First-principles data

| formula | space group | system | theory | calculated band gap [eV] | measured |
|---|---|---|---|---|---|
| InGaAlSb3 | Cc | - | HISS | 1.50 | - |
| NbReSeTe<sub>3</sub> | P3m1 | - | HSE06 hybrid DFT | 0.00 | - |
| c-boron phosphide | - | biaxially strained by -3.6% in the (111) plane | WC | 0.78 | unstrained BP (F-43m): band gap 2.1 eV |
| HgMgSSe<sub>2</sub>Zn | Cc | - | TPSSh | 1.69 | - |
| AgAlAu<sub>2</sub> | P6<sub>3</sub>/mmc | - | HISS+SOC | 0.00 | - |
| AuIn<sub>2</sub> | Fm-3m | biaxially strained by +1% in the (110) plane | HSE06 hybrid DFT | 0.00 | unstrained AuIn2 (Fm-3m): band gap 0 eV (a metal, no gap) |
| AgCo<sub>2</sub>Ni<sub>3</sub> | P4/mmm | biaxially strained by +0.75% in the (001) plane | rVV10 | 0.00 | - |
| Cd<sub>3</sub>Hg<sub>3</sub>S<sub>2</sub>Se<sub>4</sub> | P3m1 | - | HSE06 hybrid DFT | 0.61 | - |